PuOs2Si2 (plutonium osmium silicide) [I4/mmm], (100) facet, 8.2 Å thin film by r²SCAN => workfunction 4.36 eV
Sr3Zn3Ga [P-1] by PBEsol (remark: without LO-TO splitting) => top zone-centre optical mode 174 cm-1
V3PtN (vanadium platinum nitride) [C2/m] by PBEsol => mean density of states in a window of roughly ±0.2 eV centred on EF 0.834 states/eV per atom, polycrystalline shear modulus in the Voigt-Reuss-Hill approximation 117.0 GPa, aggregate Young's modulus Y (VRH) 305.0 GPa, Poisson's ratio (Hill) 0.303, aggregate compressional wave velocity VP 6.344 km/s, vt (polycrystal) 3.373 km/s
CdS (cadmium sulfide) [R3m], (11-20) facet, 4.1 Å thin film by HSE06 => E_vac − E_CBM 3.45 eV; vs measured: CdS (P63mc): electron affinity = 4.8 eV (single crystal, photoemission)
Sc5RhIn4 [P4/mmm] by r²SCAN => V/N 21.2 Å³/atom
Hf4ZnInC2 (hafnium zinc indium carbide) [P-6m2], (11-20) facet, 6.5 Å thin film by r²SCAN => mean nearest-neighbour (NN) spacing 2.299 Å, z_max − z_min of the slab's atomic positions 4.850 Å, shortest interatomic contact 2.110 Å
Ba2SrPd4Sn3 [P-4m2], neutral Ba vacancy, 30-atom cell, from the pure elements by PET-MAD-S 1.6 (machine-learned potential) => energy of formation 3.08 eV
Co2P2O7 [P2_1/c] by HSE06 (remark: not the ground state) => shortest interatomic contact 1.520 Å
CrSCl [Pmmn], sheet, 2-layer stack by HSE12 => calculated VBM–CBM gap 2.45 eV
Mo2V2S7Se [P1], Sb substituting for S (site 1 of 7), 1 in 14 by MS-PBEl (remark: doubtful: it includes the strain energy of another functional's geometry) => substitution energy E_sub 1.81 eV
SrCaSnO4 (strontium calcium tin oxide) [Cmcm] by HSE06+BSE => 589 nm refractive index with excitonic contributions included 2.030
Rh-Sn compound RhSn4 [P4/nbm], (100) facet, 12.6 Å thin film by PBEsol => mean density of states in a window of roughly ±0.2 eV centred on EF 0.535 states/eV per atom